DFT results

1. cadmium diphosphide (space group Pna21, #33): BEEF-vdW V/N 24 Å³/atom [experiment: volume = 23.07 Å³/atom (diffraction)]